How well do first-principles methods describe GdRu2Ge2 (I4/mmm)?

Lattice constant c
- lab: 9.895 Å (CeAl2Ga2 type)
- lab: 9.88 Å (single crystal, 300 K, single-crystal X-ray diffraction)
- calculated, PBEsol: 9.85 Å

Net moment
- lab: 1.4 μB (saturation moment per atom, in a saturating field, 2 K, vibrating-sample magnetometry)
- calculated, PBEsol: 1.416 μB/atom
- calculated, LDA+SOC: 1.393 μB/atom
- calculated, r²SCAN+rVV10: 1.437 μB/atom
- calculated, r2SCAN: 1.444 μB/atom
- calculated, LDA: 1.407 μB/atom
- calculated, WC: 1.439 μB/atom

Lattice constant a
- lab: 4.232 Å (single crystal, 300 K, single-crystal X-ray diffraction)
- calculated, PBEsol: 4.212 Å